Computed values

## Ni10Bi11 (C2/m)
r²SCAN+rVV10 results
ΔEf: 0.02 eV atom⁻¹

## ThMnCuGe2 (P42/mmc, tetragonal)
r²SCAN results
net magnetization: 0.68 Bohr magnetons per atom

## MnF3 (manganese(III) fluoride) (C2/c, monoclinic)
r²SCAN+U results
largest local moment: 3.30 Bohr magnetons
saturation magnetisation μ_0M_s: 0.92 T
energy by which FM order is favored over the best competing order: 8 meV per magnetic atom
experimental value: ordered moment = 4 μB (monoclinic, for Mn, neutron diffraction)

## BaCl2·2H2O (P4/nmm, tetragonal)
r²SCAN results
volume per atom: 14.5 Å^3/atom
experimental value: BaH4Cl2O2 (P21/c): volume = 14.52 Å³/atom (diffraction)